| Crystal | Symmetry | Case | observed | Functional | Remark | Result |
|---|---|---|---|---|---|---|
| Ca$_{3}$PH$_{3}$ | Pm$\bar{3}$m | - | - | SevenNet-0 (machine-learned potential) | - | ΔH$_{f}$ -0.56 eV atom⁻¹ |
| La2VMoN4 | P-6m2 | - | - | PET-MAD-S 1.6 (machine-learned potential) | - | lowest ω$_{opt}$(Γ) (< 0 if imaginary) 75.77 cm⁻¹ |
| Bi$_{2}$AuNiMn$_{2}$ | R3m | - | - | revPBE | - | theoretical energy gap 0.00 eV |
| Ti$_{2}$SrBaO$_{6}$ | Amm2 | [001] axis strained uniaxially by +0.75% | - | PET-MAD-S 1.6 (machine-learned potential) | - | energy difference ΔE with respect to the unstrained lattice 0.259 meV per atom; tension-positive uniaxial stress 0.843 GPa |
| SnMgSb$_{2}$ | R3m | - | - | r2SCAN | - | ΔH$_{f}$ -0.16 eV atom⁻¹ |
| CaSrAsI | Pmm2 | (001) in-plane biaxial strain of +1% | - | optB88-vdW | - | harmonic average of the effective mass of holes over crystal directions 0.842 m_0 |
| calcite-type FeCO$_{3}$ | - | sheared by +4.5% between the [1$\bar{1}$00] and [0001] axes | unstrained FeCO3 (calcite type, R-3c): ordered moment 5 μB (for Fe, neutron diffraction) | PBEsol | - | density of states within about 0.2 eV of the Fermi energy 0.888 states/eV per atom; electron spin polarization in an energy window around E$_{F}$ -100 %; highest spin moment of any atom 3.587 Bohr magnetons; energy difference ΔE with respect to the unstrained lattice 2.721 meV per atom; shear stress 2.093 GPa |
| NbZrCl$_{6}$ | Fm$\bar{3}$m | - | - | PBEsol | - | density of states within about 0.2 eV of the Fermi energy 0.625 states/eV per atom |
| K2NiF4-type ZrSr$_{2}$O$_{4}$ | - | under 4 GPa | - | rigid-ion Morse (force field) | - | elastic modulus C$_{44}$ 37.95 GPa; ν (Hill average) 0.300; v$_{L}$ (polycrystal) 6.700 km/s; polycrystalline shear wave velocity 3.580 km/s; Debye characteristic temperature from elastic data 479.0 K |
| Sc$_{4}$YN$_{5}$ | R$\bar{3}$m | - | - | MACE-MPA-0+D3(BJ) (machine-learned potential) | without LO-TO splitting | highest optical phonon frequency at Γ 648 cm⁻¹ |
| chalcopyrite GaAgSe$_{2}$ | - | [100] axis strained uniaxially by +0.8% | unstrained GaAgSe2 (chalcopyrite, I-42d): a = 5.992, c = 10.886 Å, density 5.84 g/cm³ (X-ray) | PBEsol | - | unit-cell edge length c 11.11 angstrom; density 5.688 g/cc; average nearest-neighbour interatomic distance 2.478 angstrom; minimum distance from Ga to its nearest neighbors 2.437 angstrom; longest center-to-vertex distance in the Ga coordination polyhedron 2.438 angstrom; mean ε$_{trans}$ -0.344 % |
| SnCuAg$_{2}$ | Pmm2 | - | - | PET-OMat-S (machine-learned potential) | - | B$_{0}$ 81 GPa |
| NiSi$_{2}$ | Fm$\bar{3}$m | [001] axis strained uniaxially by +2.4% | unstrained NiSi2 (Fm-3m): volume 13.17 Å³/atom (diffraction) | GFN1-xTB (tight binding) | - | volume per atom 15.0 Å3/atom |
| 51R-SiC | R3m | +1.6% biaxial strain in the (0001) plane, other dimensions held | - | PBE | - | energy difference ΔE with respect to the unstrained lattice 9.409 meV per atom; average in-plane stress (tensile positive) 8.759 GPa |
| Ni$_{4}$PtCoFe$_{2}$ | Pmm2 | [010] axis strained uniaxially by +1.5% | - | MACE-MPA-0 (machine-learned potential) | - | volume per atom 11.9 Å3/atom |
| MgS | P63mc | - | MgS (Fm-3m): highest zone-centre phonon 240 cm⁻¹ (infrared spectroscopy) | PBE | without LO-TO splitting | highest optical phonon frequency at Γ 409 cm⁻¹ |
| AlTaO4 | Pbcn | +1.6% biaxial strain in the (010) plane, other dimensions held | - | PBEsol | - | lowest ω$_{opt}$(Γ) (< 0 if imaginary) 79.45 cm⁻¹ |
| Zr$_{2}$NbO$_{6}$ | I4/mmm | (110) in-plane biaxial strain of +1.2% | - | PET-OMat-S (machine-learned potential) | - | energy difference ΔE with respect to the unstrained lattice 4.942 meV per atom; average in-plane stress (tensile positive) 6.101 GPa |
| Li$_{3}$As | Fm$\bar{3}$m | - | - | SCAN | doubtful: the result may have an error that comes from the set-up or the analysis | elastic modulus C$_{11}$ 101.7 GPa; elastic modulus C$_{12}$ 43.53 GPa; elastic modulus C$_{44}$ -46.21 GPa |
| Si$_{3}$C | R3m | [0001] axis strained uniaxially by -1% | - | GFN1-xTB (tight binding) | doubtful: it relaxed to a cell whose proportions differ from the given one's by over 8% | volume per atom 16.2 Å3/atom |
| Zn$_{5}$S$_{2}$Se$_{2}$Te | I$\bar{4}$m2 | [001] axis strained uniaxially by +3% | - | PBEsol | - | lowest ω$_{opt}$(Γ) (< 0 if imaginary) 37.73 cm⁻¹ |
| CaZrIr6Si4 | P6/mmm | - | - | PBEsol | - | ΔH$_{f}$ -0.76 eV atom⁻¹ |
| Nb | - | under 9 GPa | Nb (Im-3m) at ambient pressure: volume 17.98 Å³/atom (diffraction) | EAM (force field) | - | volume per atom 17.2 Å3/atom |
| PbRbI$_{2}$Br | P4/mmm | under 2 GPa | - | PBEsol | without LO-TO splitting | highest optical phonon frequency at Γ 144 cm⁻¹ |